* LuHfTaO6 (Cc): HSE06 average volume per atom 11.6 A^3/atom
* CsCrO2 (#43): r²SCAN+U average volume per atom 18.2 A^3/atom
* CaThF6 (#225): PBE0 average volume per atom 22.7 A^3/atom
* NaSr2IO6 (#14): PBE average volume per atom 14.3 A^3/atom
* Ca4LaO(BO3)3 (Cm): r2SCAN average volume per atom 12.9 A^3/atom [measured: volume = 13.01 Å³/atom (diffraction)]
* TbInS3 (#63): r2SCAN average volume per atom 21.4 A^3/atom
* Y2Ta7Ir3B8 (#47): PBE average volume per atom 13.0 A^3/atom
* Mg2Al2Se5 (#4): r²SCAN+rVV10 average volume per atom 25.2 A^3/atom
* CsBeVS4 (#82): r²SCAN+rVV10 average volume per atom 25.0 A^3/atom
* Cs2O (dicesium oxide) (#225): r²SCAN+rVV10 average volume per atom 29.9 A^3/atom [measured: Cs2O (R-3m): volume = 33.10 Å³/atom (diffraction)]
* NbIBr3 (#12): r2SCAN average volume per atom 33.7 A^3/atom
* Ca2CuZn (Amm2): r2SCAN average volume per atom 25.0 A^3/atom